Crystal; Space group; System; Theory; Remark; Result; experiment
HfSiO4; No. 216; uniaxially strained by +1.2% along [110]; PBEsol; -; mean atomic volume 23.1 A^3/atom; unstrained HfSiO4 (I41/amd): volume 10.73 Å³/atom (diffraction)
In2PbC; No. 194; constrained to the In2SnC lattice; HSE06; -; bulk elastic modulus 86 GPa; -
Zr2TiSn2Se10; No. 156; uniaxially strained by -0.8% along [1-100]; HSE06+D3; -; strain averaged over the two transverse directions 0.187 %; -
Rh3Ir; P63/mmc; on the lattice of Rh3Co; PBEsol; -; computed band gap 0.00 eV; -
Ir3Co2; No. 139; -; PBEsol; -; "density of states within about 0.2 eV of the Fermi energy 1.244 states/eV per atom; spin polarisation near the Fermi level 0.56 %; max. atomic spin moment ms 0.906 Bohr magnetons"; -
ScSbS; No. 129; -; HSE06; doubtful: the k-mesh, or the interpolation on it, may be too coarse; density of states within about 0.2 eV of the Fermi energy 0.056 states/eV per atom; -
LaNiCoSn2; No. 129; -; PBEsol+DMFT; -; "largest long-lived d-shell local moment in the paramagnetic state 0.581 Bohr magnetons; maximum instantaneous local moment of a d shell 1.499 Bohr magnetons; m*/m_band 1.738"; -
KFeO6I; P312; at 5 GPa; r2SCAN; -; "max. atomic spin moment ms 1.794 Bohr magnetons; optical transition energy (median) 5.249 eV"; -
Sn4S5Te3; P3m1; -; r2SCAN+D3(BJ); -; density of states within about 0.4 eV of the Fermi energy 0.242 states/eV per atom; -
CO2; P42/mnm; -; LDA; doubtful; hole conductivity effective mass (directional harmonic mean) 2.762 m₀; -
SrPdH6; R-3m; on the lattice of SrNiH6; HSE06; -; computed band gap 2.48 eV; -
Bi-IV; -; uniaxially strained by -3% along [010]; HSEsol; -; computed band gap 0.00 eV; Bi (phase not stated): band gap 0.8 eV (monolayer, planar honeycomb bonded to SiC(0001), topologically nontrivial gap)
C3H6Cl6Si3; No. 2; at 2 gigapascals; rVV10; -; mean atomic volume 14.7 A^3/atom; C3H6Cl6Si3 (P-1) at ambient pressure: volume 17.37 Å³/atom (293 K, diffraction)
TiSi2-type RuAl2; -; +1% biaxial strain parallel to (001); PET-OMAD-S (machine-learned potential); -; mean atomic volume 13.9 A^3/atom; -
HfZrPdS6; No. 1; under biaxial strain of +2% in the (010) plane, other dimensions fixed; HSE06+D3; -; computed band gap 1.60 eV; -
Nb10Mo; No. 12; at 6 gigapascals; HSE06; -; computed band gap 0.00 eV; -
SbAs3Te6; No. 11; under biaxial strain of +3.6% in the (001) plane, other dimensions fixed; r2SCAN; -; computed minimum direct band gap 0.574 eV; -
Pb5C3Ge2; No. 156; -; PET-MAD-S 1.6 (machine-learned potential); -; mean atomic volume 23.9 A^3/atom; -
TaW5Mo4; No. 123; under biaxial strain of +3% in the (001) plane, other dimensions fixed; PBEsol+DMFT; -; "largest long-lived d-shell local moment in the paramagnetic state 0.000 Bohr magnetons; maximum instantaneous local moment of a d shell 1.730 Bohr magnetons; m*/m_band 1.038"; -
Ba2CoZnN; No. 123; -; SevenNet-l3i5 (machine-learned potential); -; bulk elastic modulus 43 GPa; -
C5H6N4O; No. 4; -; r2SCAN+D3(BJ); -; conduction-band effective mass 4.14 m₀; -
Mg4PtCu3; No. 123; -; r2SCAN; -; mean atomic volume 15.3 A^3/atom; -
HfZrS3Te; P3m1; -; r2SCAN; -; density of states within about 0.2 eV of the Fermi energy 0.239 states/eV per atom; -
ordered Fe2Ga0.5Al0.5N; No. 187; -; PBEsol; -; mean atomic volume 10.2 A^3/atom; -
ordered Ta0.5Nb0.5Ir5; No. 12; -; HSE06; -; computed band gap 0.00 eV; -
Mg5PdIn; P4/mmm; -; PBEsol; -; bulk elastic modulus 53 GPa; -
VAu7; No. 139; -; SevenNet-l3i5 (machine-learned potential); -; bulk elastic modulus 135 GPa; -
Hf5Ru; No. 123; -; SevenNet-0 (machine-learned potential); -; mean atomic volume 20.6 A^3/atom; -
Au5Zn4Si; No. 123; -; r2SCAN; -; "density 13.35 g/cc; mean nearest-neighbor separation 2.746 Å; cell parameter a 3.296 Å; lattice constant c 14.60 Å; mean distance between the silicon site and the 14 closest atoms 2.939 Å"; -
As3N5; C2/c; at 20 GPa; r2SCAN; -; computed band gap 1.77 eV; -
CsRbCaFeH6; No. 156; -; PET-OMat-S (machine-learned potential); without LO-TO splitting; highest Γ-point phonon frequency 1462 cm-1; -
LaNiO2; No. 166; constrained to the GdNiO2 lattice; MGGAC; -; magnetic moment per atom 0.25 μB/atom; -